Simulation summary

Crystal & Space group & Theory & Remark & Result & measured \\
\hline
LaRhO3 & Pnma & PBEsol & - & lattice parameter a 5.770 Å; unit cell dimension b 7.831 Å; lattice constant c 5.426 Å & a = 5.7, b = 7.897, c = 5.524 Å (294 K, diffraction, on the paper's own axes) \\
wakefieldite (YVO4) & - & B3LYP & - & lattice parameter a 7.176 Å; lattice constant c 6.322 Å & a = 7.118, c = 6.289 Å (zircon, 293 K, diffraction) \\
alpha-VIr & - & r²SCAN-L & - & lattice parameter a 5.791 Å; unit cell dimension b 6.754 Å; lattice constant c 2.817 Å & a = 5.791, b = 6.756, c = 2.796 Å (diffraction, on the paper's own axes) \\
L12 Fe3Pt & - & PBE & - & lattice parameter a 3.738 Å & a = 3.87 Å (diffraction) \\
LiYF4 & I41/a & vdW-DF2 & - & lattice parameter a 5.250 Å; lattice constant c 10.959 Å & a = 5.175, c = 10.74 Å (scheelite type) \\
KYbSiS4 & No. 4 & revTPSS & - & lattice parameter a 6.402 Å; unit cell dimension b 6.604 Å; lattice constant c 8.652 Å; β 107.16 degrees & a = 6.316, b = 6.557, c = 8.571 Å (single crystal, 298 K, single-crystal X-ray diffraction, on the paper's own axes) \\
Os & P63/mmc & rev-vdW-DF2 & - & lattice parameter a 2.745 Å; lattice constant c 4.333 Å & a = 2.74, c = 4.33 Å (hexagonal) \\
Ba3V4O13 & No. 15 & HSEsol & - & lattice parameter a 15.731 Å; unit cell dimension b 8.802 Å; lattice constant c 10.161 Å; β 110.68 degrees & a = 16.107, b = 8.949, c = 10.171 Å (powder XRD, on the paper's own axes) \\
graphite (C) & P63/mmc & SCAN & - & lattice parameter a 2.452 Å; lattice constant c 6.958 Å & a = 2.461, c = 6.709 Å (hexagonal graphite, 293 K, average of several determinations, X-ray diffraction) \\
AgPd(IO3)3 & No. 2 & r²SCAN & - & lattice parameter a 7.341 Å; unit cell dimension b 8.085 Å; lattice constant c 8.552 Å; interaxial angle alpha 63.00 degrees; β 76.50 degrees; angle between the a and b axes 82.60 degrees & - \\
TlCl & Pm-3m & r²SCAN+D3 & D3 may have made this false & lattice parameter a 3.810 Å & a = 3.842 Å (cubic, 298 K, asymmetric X-ray film method) \\
Pd3Pb & No. 221 & r²SCAN-L & - & lattice parameter a 4.108 Å & a = 4.036 Å (single crystal, powder X-ray diffraction) \\
rock salt YbSe & - & r²SCAN0 & - & lattice parameter a 5.941 Å & a = 5.93 Å \\
Lu & P63/mmc & RPBE & - & lattice parameter a 3.556 Å; lattice constant c 5.558 Å & a = 3.505, c = 5.553 Å (hexagonal) \\
skutterudite CoP3 & - & PBE+U & - & lattice parameter a 7.729 Å & a = 7.707 Å (skutterudite, 298 K) \\
Zn2PN3 & Cmc21 & HSE06 & - & lattice parameter a 9.356 Å; unit cell dimension b 5.459 Å; lattice constant c 4.922 Å & a = 9.418, b = 5.44, c = 4.948 Å (powder X-ray diffraction, on the paper's own axes) \\
witherite (BaCO3) & No. 62 & r²SCAN+D4 & - & lattice parameter a 6.349 Å; unit cell dimension b 5.323 Å; lattice constant c 8.931 Å & a = 6.428, b = 5.313, c = 8.896 Å (diffraction, on the paper's own axes) \\
Cd12Ge17B8O58 & No. 81 & rev-vdW-DF2 & - & lattice parameter a 15.039 Å; lattice constant c 4.733 Å & a = 14.928, c = 4.697 Å (293 K, diffraction) \\
alpha-LiBO2 & - & vdW-DF-cx & - & lattice parameter a 5.922 Å; unit cell dimension b 4.382 Å; lattice constant c 6.386 Å; β 116.15 degrees & a = 5.853, b = 4.346 Å (monoclinic, infinite BO2 chains, single crystal, P2_1/c setting, single-crystal XRD, on the paper's own axes) \\
α-La & - & PBE & - & lattice parameter a 3.767 Å; lattice constant c 12.079 Å & a = 3.75 Å (hcp, 298 K) \\
lacunar spinel GaV4Se8 & F-43m & r²SCAN+D4 & - & lattice parameter a 10.155 Å & a = 10.141 Å (cubic lacunar spinel, powder, 300 K, x-ray diffraction) \\
NaSb & No. 14 & HSE06 & - & lattice parameter a 6.803 Å; unit cell dimension b 6.353 Å; lattice constant c 12.476 Å; β 117.54 degrees & a = 6.8, b = 6.34, c = 12.48 Å (experimental cell quoted from Crystal Structures 1, on the paper's own axes) \\
CsSc(SeO3)2 & Pnma & HSEsol & - & lattice parameter a 17.573 Å; unit cell dimension b 5.579 Å; lattice constant c 6.961 Å & a = 17.48, b = 5.604, c = 6.992 Å (298 K, diffraction, on the paper's own axes) \\
Cr2N & No. 162 & LAK & - & lattice parameter a 4.952 Å; lattice constant c 4.604 Å & a = 4.806, c = 4.479 Å (ε-Cr2N, hcp Cr with ordered N, N-rich phase boundary, superstructure cell) \\
Ga4SnSe7 & No. 7 & HSE06 & - & lattice parameter a 7.665 Å; unit cell dimension b 6.777 Å; lattice constant c 13.212 Å; β 106.18 degrees & a = 7.577, b = 6.666, c = 13.023 Å (293 K, X-ray diffraction, on the paper's own axes) \\
colquiriite LiCaAlF6 & - & PBE0 & - & lattice parameter a 5.016 Å; lattice constant c 9.687 Å & a = 4.996, c = 9.636 Å (LiCaAlF6 type) \\
LaAl & No. 63 & BLYP & - & lattice parameter a 9.652 Å; unit cell dimension b 7.880 Å; lattice constant c 5.911 Å & - \\
phenakite-type Li2MoO4 & - & vdW-DF-cx & - & lattice parameter a 14.429 Å; lattice constant c 9.636 Å & a = 14.33, c = 9.584 Å \\
Re2O7 & No. 19 & r²SCAN+D3 & D3 may have made this false & lattice parameter a 5.426 Å; unit cell dimension b 12.418 Å; lattice constant c 15.111 Å & a = 5.448, b = 12.508, c = 15.196 Å (diffraction, on the paper's own axes) \\
B20 RuGe & P213 & r²SCAN & - & lattice parameter a 4.865 Å & a = 4.846 Å (FeSi type, x-ray diffraction) \\
C15 LaPt2 & Fd-3m & vdW-DF-cx & - & lattice parameter a 7.762 Å & a = 7.776 Å (C15) \\
Tl & No. 194 & vdW-DF2 & - & lattice parameter a 3.765 Å; lattice constant c 5.926 Å & a = 3.46 Å (hex) \\